Relaxed structures from a DFT study of K on B's site in BAs (F-43m)

They can include metastable forms and reference structures, such as a clean host or a free molecule. Learned potentials proposed many of the starting structures, and made any amorphous part.

A periodic cell (As27B26K), relaxed in DD-RSH-CAM:
54
Lattice="-7.1767 0 7.1767 0 7.1767 7.1767 -7.1767 7.1767 0" pbc="T T T"
K -7.177 7.181 1.004
As -3.587 3.591 3.509
As -6.003 6.005 3.511
As -8.349 8.353 3.511
B -2.378 2.383 4.696
B -4.797 4.798 4.696
B -7.176 7.18 4.748
As -5.992 3.62 5.901
As -8.37 5.983 5.938
As -3.621 5.997 5.898
As -10.73 8.361 5.898
As -5.981 8.376 5.939
As -8.36 10.738 5.901
B -4.74 2.433 6.991
B -2.436 4.747 6.992
B -7.167 4.795 7.143
B -9.56 7.186 7.143
B -4.791 7.173 7.142
B -7.185 9.564 7.142
As -8.364 3.588 8.312
As -10.768 5.99 8.312
As -5.983 5.988 8.34
As -8.368 8.371 8.34
As -3.584 8.368 8.312
As -5.987 10.77 8.312
As -10.764 10.767 8.44
As -12.657 8.878 8.63
As -8.869 12.66 8.627
B -9.558 4.796 9.518
B -7.176 7.179 9.544
B -4.792 9.562 9.518
B -7.137 2.485 9.571
B -4.819 4.823 9.595
B -2.474 7.143 9.572
B -11.877 7.215 9.572
B -9.532 9.536 9.596
B -7.214 11.875 9.57
As -8.371 5.984 10.731
As -5.98 8.375 10.731
As -10.714 8.359 10.808
As -8.353 10.715 10.809
As -13.174 10.822 10.81
As -10.813 13.176 10.808
B -9.535 7.186 11.95
B -4.816 7.172 11.95
B -7.169 4.824 11.955
B -7.182 9.535 11.954
B -11.948 9.585 11.96
B -9.579 11.95 11.959
As -8.339 8.338 13.125
As -13.189 13.197 13.126
As -10.764 10.768 13.169
B -9.544 9.548 14.278
B -11.984 11.987 14.278

A periodic cell (As27B26K, charge -1, net moment 1 μB), relaxed in DD-RSH-CAM:
54
Lattice="-7.1767 0 7.1767 0 7.1767 7.1767 -7.1767 7.1767 0" pbc="T T T"
K -7.175 7.181 0.975
As -3.587 3.591 3.519
As -5.989 5.992 3.53
As -8.362 8.366 3.53
B -2.385 2.39 4.72
B -4.789 4.792 4.719
B -7.176 7.179 4.752
As -5.996 3.596 5.902
As -8.374 5.981 5.94
As -3.594 5.999 5.901
As -10.757 8.359 5.901
As -5.977 8.379 5.939
As -8.355 10.763 5.902
B -4.76 2.419 7.009
B -2.414 4.763 7.009
B -7.167 4.787 7.139
B -9.569 7.187 7.139
B -4.783 7.171 7.138
B -7.184 9.572 7.138
As -8.364 3.581 8.314
As -10.775 5.991 8.316
As -5.979 5.983 8.334
As -8.372 8.375 8.334
As -3.576 8.367 8.315
As -10.764 10.768 8.349
As -5.988 10.777 8.314
As -12.626 8.909 8.725
As -8.901 12.626 8.724
B -9.56 4.794 9.516
B -7.176 7.179 9.534
B -4.79 9.564 9.516
B -7.161 2.471 9.586
B -4.801 4.804 9.562
B -11.889 7.192 9.587
B -2.462 7.166 9.587
B -9.551 9.554 9.562
B -7.19 11.888 9.586
As -8.369 5.985 10.728
As -5.981 8.374 10.728
As -10.711 8.359 10.788
As -8.355 10.712 10.787
As -13.173 10.823 10.788
As -10.817 13.176 10.788
B -7.155 4.82 11.946
B -9.537 7.2 11.942
B -4.814 7.158 11.942
B -7.196 9.539 11.945
B -11.949 9.584 11.948
B -9.578 11.952 11.947
As -8.339 8.34 13.121
As -13.188 13.196 13.122
As -10.763 10.768 13.154
B -9.548 9.552 14.272
B -11.98 11.983 14.273

A periodic cell (As27B26K, charge -2), relaxed in DD-RSH-CAM with forces of up to 0.20 eV/Å left:
54
Lattice="-7.1767 0 7.1767 0 7.1767 7.1767 -7.1767 7.1767 0" pbc="T T T"
K -7.173 7.185 0.966
As -3.587 3.591 3.526
As -5.978 5.982 3.543
As -8.373 8.378 3.544
B -2.391 2.395 4.737
B -4.784 4.787 4.737
B -7.175 7.179 4.754
As -5.998 3.578 5.904
As -8.379 5.977 5.939
As -3.574 5.999 5.904
As -10.777 8.36 5.904
As -5.972 8.383 5.939
As -8.353 10.78 5.904
B -4.776 2.409 7.027
B -2.399 4.773 7.028
B -7.167 4.782 7.136
B -9.575 7.189 7.136
B -4.776 7.17 7.136
B -7.184 9.577 7.136
As -8.365 3.576 8.316
As -10.78 5.99 8.318
As -5.973 5.977 8.331
As -8.378 8.381 8.331
As -3.571 8.368 8.319
As -10.764 10.767 8.262
As -5.986 10.783 8.316
As -12.596 8.94 8.813
As -8.936 12.591 8.816
B -9.56 4.794 9.515
B -4.784 4.786 9.533
B -7.175 7.179 9.523
B -9.568 9.571 9.533
B -4.791 9.565 9.515
B -7.184 2.461 9.597
B -11.899 7.17 9.597
B -2.452 7.188 9.598
B -7.167 11.899 9.597
As -8.366 5.987 10.725
As -5.984 8.371 10.725
As -10.711 8.361 10.768
As -8.358 10.713 10.766
As -13.171 10.822 10.768
As -10.817 13.173 10.768
B -7.146 4.813 11.938
B -4.809 7.148 11.936
B -9.542 7.21 11.936
B -7.206 9.547 11.937
B -11.949 9.584 11.939
B -9.578 11.952 11.94
As -8.343 8.346 13.11
As -10.764 10.768 13.144
As -13.185 13.191 13.112
B -9.552 9.555 14.268
B -11.976 11.979 14.268
